* trigonal Te (space group P3121), -0.75% biaxial strain in the (11-20) plane: PBE+D3(BJ) volume 31.6 Å³/atom; vs experiment: unstrained Te (P3121): volume 33.99 Å³/atom (diffraction)
* Ag2BaO2 (space group I41/amd, #141), +0.5% biaxial strain in the (110) plane: PET-OMat-S (machine-learned potential) volume 19.4 Å³/atom
* B2LiNaO4 (space group I-4, #82): GGA-PBE volume 8.1 Å³/atom
* C2Cr6GeZn (space group P4/mmm, #123): GGA-PBEsol volume 11.1 Å³/atom
* AlCo2Fe (space group Cmmm, #65): EAM (force field) volume 12.2 Å³/atom
* NaNdS2 (space group R-3m, #166), +0.5% biaxial strain in the (0001) plane: PET-OMat-S+D3(BJ) (machine-learned potential) volume 23.7 Å³/atom
* Mn6Ni4Zn3 (space group I-43m): GGA-PBE volume 13.3 Å³/atom
* IrRu (space group P4/mmm, #123), +2.25% biaxial strain in the (001) plane: GGA-PBEsol volume 14.1 Å³/atom
* cobalt monoboride (space group Cmcm, #63): GGA-PBE volume 7.8 Å³/atom; vs experiment: CoB (Pnma): volume 7.86 Å³/atom (diffraction)
* Ba2O9SrTi3 (space group Cmmm, #65), -0.75% uniaxial strain along [001]: MACE-MPA-0+D3(BJ) (machine-learned potential) volume 12.5 Å³/atom
* Mo2NbTi (space group Imm2, #44), -1.6% uniaxial strain along [100]: r²SCAN volume 16.2 Å³/atom
* ordered Sn0.125Si0.875 (space group Pm, #6): MACE-MPA-0 (machine-learned potential) volume 22.1 Å³/atom
* ordered Mg0.5Zn0.5O (space group R3m, #160): GGA-PBE volume 12.3 Å³/atom
* As2In3P (space group I-4m2, #119): GFN1-xTB (tight binding) volume 27.5 Å³/atom
* ordered Hf0.5Zr0.5O2 (space group Pc, #7), -3% biaxial strain in the (001) plane: PET-OMat-S+D3(BJ) (machine-learned potential) volume 11.3 Å³/atom
* Cd2S3Zn (space group I-4m2, #119), +2% uniaxial strain along [100]: MACE-MPA-0 (machine-learned potential) volume 24.3 Å³/atom